Simulation summary

Q: What does r2SCAN+D3(BJ)-ATM give for Ba2ZrSnO6 (Fm-3m)?
A: The volume is 14 Å³/atom.

Task: estimate the MS-PBEl result for BaPt4Zn (F-43m).
Answer: volume 19 Å³/atom

Task: estimate the PET-OMat-S (machine-learned potential) result for Sb2O3 (P-421c).
Answer: volume 20 Å³/atom
As measured, Sb2O3 (Fd-3m) has a volume of 17.17 Å³/atom (diffraction).

Q: What does r²SCAN give for LiCa2SbO (P4/mmm)?
A: The volume is 20 Å³/atom.

Q: What does HSE03 give for Rh2Ni3 (Immm) ((100) plane strained biaxially by -0.5%)?
A: The volume is 13 Å³/atom.

Q: What does HSE give for Ag3NbS2Te2 (C2)?
A: The volume is 28 Å³/atom.

Q: What does GFN1-xTB (tight binding) give for SnSi3 (R3m) ((0001) plane strained biaxially by -0.8%)?
A: The volume is 24 Å³/atom.

Q: What does GGA-PBEsol give for Mg3ZnO4 (Pmmm) (at 4 gigapascals)?
A: The volume is 9 Å³/atom.

Task: estimate the r²SCAN result for SnSi3Ge6 (Cm).
Answer: volume 23 Å³/atom

Task: estimate the rev-vdW-DF2 result for Sb2Se2BrCl (Pm).
Answer: volume 29 Å³/atom

Task: estimate the GGA-PBEsol result for SrMg2Ag3 (P6/mmm).
Answer: volume 22 Å³/atom

Q: What does HSE give for D019 Fe3Sn (P63/mmc) ((0001) plane strained biaxially by -2.4%)?
A: The volume is 14 Å³/atom.
Experimentally, unstrained Fe3Sn (P63/mmc) has a volume of 13.98 Å³/atom (diffraction).

Q: What does rVV10 give for Bi4SeTe5 (R-3m) (uniaxial [1-100] strain of +1.6%)?
A: The volume is 35 Å³/atom.

Q: What does HSE give for V4MoAl (P4/mmm) (at 4 GPa)?
A: The volume is 13 Å³/atom.

Task: estimate the r²SCAN result for CuZn2AlSe4 (I-42m).
Answer: volume 22 Å³/atom

Task: estimate the LDA result for Li2MgZnN2 (R3m).
Answer: volume 10 Å³/atom